First-principles data

According to r2SCAN, Ga3Ge2 (space group R-3m, #166) has a calculated Eg of 0.00 eV. At the PW91 level, the (100) surface of In3As2Sb (space group I-4m2) (6.6 Å film) shows a calculated Eg of 0.24 eV. At the GLLB-SC level, Li3AgCl4 (space group Pm-3m, #221) shows a calculated Eg of 3.17 eV. According to GW (G0W0@PBE), InGaSeS (space group P3m1, #156) has a calculated Eg of 1.35 eV. According to PBEsol, the Cd2AsCl(11-20) surface (space group P3m1, #156) (8.9 Å film) has a calculated Eg of 0.70 eV. According to PBEsol, the (100) surface of GeSc2Te4 (space group I-4m2) (5.9 Å film) has a calculated Eg of 0.71 eV. At the WC level, the (110) surface of CaMgGe (space group F-43m) (19.2 Å film) shows a calculated Eg of 0.75 eV. At the HSE06 level, NaLiNb2O6 (space group R3, #146) shows a calculated Eg of 4.57 eV. According to GW (G0W0@PBEsol), YGaAl2O6 (space group R3) has a calculated Eg of 6.45 eV. At the r2SCAN level, the TaNbC(11-20) surface (space group P3m1, #156) (9.3 Å film) shows a calculated Eg of 0.00 eV. According to HSE06@PBE, a free-standing 2D crystal of In2TeSe (space group R3m, #160) (2 layers) has a calculated Eg of 1.34 eV. According to r²SCAN+D3(BJ), HfZr2S4Se2 (space group Cm, #8) has a calculated Eg of 0.95 eV. According to AM05, the MgZnO2(11-20) surface (space group R3m, #160) (8.0 Å film) has a calculated Eg of 2.10 eV. Experimentally, Mg0.5Zn0.5O (alloy) has a band gap of 4.5 eV (film, metastable solid solution). At the r2SCAN level, the hcp Hf(10-10) surface (space group P63/mmc, #194) (13.9 Å film) shows a calculated Eg of 0.00 eV. Experiment gives bulk Hf (P63/mmc) a band gap of 0 eV (a metal, no gap). According to PBEsol, the CoCuSn2(10-10) surface (space group P-3m1, #164) (3.4 Å film) has a calculated Eg of 0.00 eV. At the PBEsol level, the RhSi(010) surface (space group P21/c, #14) (9.2 Å film) shows a calculated Eg of 0.00 eV.